hexagonal CsSnAs [P63mc, no. 186] by LDA => c13 19.64 GPa, c33 52.87 GPa, c44 21.33 GPa, polycrystalline Poisson's ratio ν (Hill average) 0.255, longitudinal sound velocity vl (polycrystalline) 3.203 km s⁻¹, transverse acoustic velocity vT in polycrystalline form 1.836 km s⁻¹
tetragonal GeSi7 [P-4m2, no. 115] by GGA-PBEsol => c13 60.07 GPa, c33 151.2 GPa, c44 72.84 GPa, polycrystalline Poisson's ratio ν (Hill average) 0.227, Vickers hardness predicted by an empirical model 9.143 GPa, longitudinal sound velocity vl (polycrystalline) 7.903 km s⁻¹
rhombohedral B2AsSb [R3m, no. 160], +0.75% uniaxial strain parallel to [0001] by GGA-PBEsol => c13 35.71 GPa, c33 280.1 GPa, c44 90.56 GPa, strain energy per atom 0.755 meV atom⁻¹, stress along the uniaxial loading direction (positive for tension) 2.056 GPa, polycrystalline Poisson's ratio ν (Hill average) 0.163
tetragonal Li2CN2 [I4/mmm, no. 139], (001) plane strained biaxially by +3% by GGA-PBEsol => c13 38.27 GPa, c33 112.6 GPa, c44 6.60 GPa, strain energy per atom 3.859 meV atom⁻¹, ⟨σ∥⟩ (tension positive) 1.829 GPa, polycrystalline Poisson's ratio ν (Hill average) 0.351
tetragonal BeZnS2 [P-4m2, no. 115], -1.2% uniaxial strain parallel to [001] by GGA-PBEsol => c13 70.60 GPa, c33 131.7 GPa, c44 61.49 GPa, strain energy per atom 0.727 meV atom⁻¹, stress along the uniaxial loading direction (positive for tension) -1.014 GPa, polycrystalline Poisson's ratio ν (Hill average) 0.279
4H-Au [P63/mmc] by GGA-PBEsol => c13 143.3 GPa, c33 226.8 GPa, c44 20.18 GPa, polycrystalline Poisson's ratio ν (Hill average) 0.426, longitudinal sound velocity vl (polycrystalline) 3.328 km s⁻¹, transverse acoustic velocity vT in polycrystalline form 1.194 km s⁻¹ [expt.: Au (Fm-3m): Poisson's ratio = 0.42, transverse speed of sound = 1200 m/s (293 K, hard drawn); Au (phase not stated): longitudinal speed of sound = 3.24 km/s (bulk (plate) velocity)]
GaAlP2 [P-4m2] by GGA-PBEsol => c13 63.08 GPa, c33 131.1 GPa, c44 62.86 GPa, polycrystalline Poisson's ratio ν (Hill average) 0.259, Vickers hardness predicted by an empirical model 7.425 GPa, longitudinal sound velocity vl (polycrystalline) 6.829 km s⁻¹
tetragonal NbCo2Cu [P4/mmm, no. 123] by GGA-PBEsol => c13 142.1 GPa, c33 373.1 GPa, c44 82.43 GPa, Drude plasma energy ħω_p averaged over directions 2.634 eV, free-carrier plasma energy in the ab plane 2.669 eV, c-axis Drude plasma frequency 2.562 eV
ZrWN [P3m1] by GGA-PBEsol => c13 178.8 GPa, c33 439.6 GPa, c44 109.4 GPa, Drude plasma energy ħω_p averaged over directions 4.979 eV, free-carrier plasma energy in the ab plane 4.792 eV, c-axis Drude plasma frequency 5.334 eV
tetragonal Mg3STe2 [I-4m2, no. 119] by PBEsol+D3 => c13 43.29 GPa, c33 48.60 GPa, c44 18.09 GPa, polycrystalline Poisson's ratio ν (Hill average) 0.378, longitudinal sound velocity vl (polycrystalline) 4.310 km s⁻¹, transverse acoustic velocity vT in polycrystalline form 1.906 km s⁻¹
tetragonal NiRhAl2 [P4/mmm, no. 123] by r²SCAN => c13 161.0 GPa, c33 257.0 GPa, c44 127.1 GPa, Drude plasma energy ħω_p averaged over directions 5.416 eV, free-carrier plasma energy in the ab plane 5.569 eV, c-axis Drude plasma frequency 5.095 eV
trigonal Ru2RhNi [P3m1, no. 156] by GGA-PBEsol => c13 176.3 GPa, c33 531.5 GPa, c44 99.79 GPa, Drude plasma energy ħω_p averaged over directions 6.502 eV, free-carrier plasma energy in the ab plane 6.707 eV, c-axis Drude plasma frequency 6.070 eV